Task: estimate the revTPSS result for CrRh2Sn (I4/mmm).
Answer: total magnetic moment per atom 0.00 μ_B/atom

Q: What does PBEsol+DMFT give for VSe (vanadium monoselenide) (P6_3/mmc) (-0.8% biaxial strain in the (0001) plane) (remark: not the ground state)?
A: The largest screened d-shell local moment in the paramagnetic phase is 2.944 μB and the largest instantaneous d-electron local moment is 3.096 μB.

Q: What does EV93 give for BeCd2S2Se (I-4m2)?
A: The theoretical minimum direct energy gap is 1.980 eV.

Q: What does SevenNet-l3i5 (machine-learned potential) give for Cu4MgTi (F-43m)?
A: The volume is 13.9 Å3/atom.

Task: estimate the DFT-r2SCAN result for Sb2O5 (antimony pentoxide) (Fdd2) (+2% biaxial strain in the (001) plane) (remark: doubtful: two programs disagree under PBEsol).
Answer: volume 14.4 Å3/atom
As measured, unstrained Sb2O5 (C2/c) has a volume of 11.37 Å³/atom (diffraction).

Q: What does DFT-PBEsol give for AlB4Ga3Ta4 (Cm) (remark: doubtful: it relaxed to a cell whose proportions differ from the given one's by over 8%)?
A: The theoretical band gap is 0.00 eV.

Q: What does optPBE-vdW give for As6BeGe3Zn2 (C2)?
A: The E_f is -0.15 eV per atom.

Q: What does MACE-MPA-0 (machine-learned potential) give for HfMgO6Y2 (R-3) (on the lattice of MgLa2HfO6) (remark: without LO-TO splitting)?
A: The top zone-centre optical mode is 627 cm⁻¹.

Q: What does DFT-PBEsol give for Cu2HgIr (P4/mmm) (on the lattice of Cu2IrZn)?
A: The lowest q = 0 optical phonon frequency ν_opt (minus sign if imaginary) is 106.1 cm⁻¹.

Q: What does DFT-r2SCAN give for GaInLi2S3Se (P1)?
A: The theoretical density is 3.493 g/cc, the average nearest-neighbour interatomic distance is 2.363 Å, the lattice constant a is 5.681 Å, the unit-cell parameter b is 5.744 Å, the lattice constant c is 6.752 Å and the average distance d_avg from In to the 4 nearest atoms is 2.504 Å.

Task: estimate the DFT-r2SCAN result for AlGaO6Si2 (P31m).
Answer: theoretical density 3.640 g/cc, average nearest-neighbour interatomic distance 1.792 Å, lattice constant a 4.632 Å, lattice constant c 6.111 Å, average distance d_avg from Ga to the 3 nearest atoms 1.949 Å and average distance d_avg from Al to the 3 nearest atoms 1.806 Å

Task: estimate the GFN1-xTB (tight binding) result for AsGa3InN3 (Cm).
Answer: elastic Debye temperature θ_D 328.2 K